According to r²SCAN+rVV10, ruthenium diboride (Pnma) has a ΔEf of -0.2 eV/atom.
At the DFT-PBE level, Li11Mn2O7 (P1) shows a ΔEf of -1.6 eV/atom.
According to r²SCAN+rVV10, RbSmTe2 (R-3m) has a ΔEf of -1.7 eV/atom.
According to DFT (r2SCAN), ZrOsB (P-62m) has a rigidity modulus of 166 GPa and an elastic modulus of 411 GPa.
According to r²SCAN+U+rVV10, chromium difluoride (Pca21) has a magnetization M of 1.3 μB/atom.
According to r²SCAN+rVV10, ThI3Cl (P41) has a crystal density of 5.97 g/cm³, an energy relative to the most stable decomposition products of 38 meV atom⁻¹ and an energy of cohesion of 4.06 eV/atom.
At the DFT (r2SCAN) level, thallium monotelluride (I4/mcm) shows a ΔEf of -0.3 eV/atom. As measured, TlTe (I4/mcm) has a formation enthalpy of -45 kJ/mol (at 298 K, by electromotive force measurements).
At the r²SCAN+rVV10 level, silver dicyanamide (P3121) shows a magnetization M of 0.0 μB/atom.
According to r²SCAN+U, Sr7V2O11 (I4/mmm) has an average volume per atom of 14 Å³/atom.
At the DFT (r2SCAN) level, Tl2Hf(BO3)2 (R-3m) shows a crystal density of 7.40 g/cm³ and an energy of cohesion of 6.11 eV/atom.
According to r²SCAN+rVV10, rhenium oxytrichloride (C2/m) has a K0 of 35 GPa.
According to DFT (r2SCAN), CsCdP (P-6m2) has an average volume per atom of 33 Å³/atom.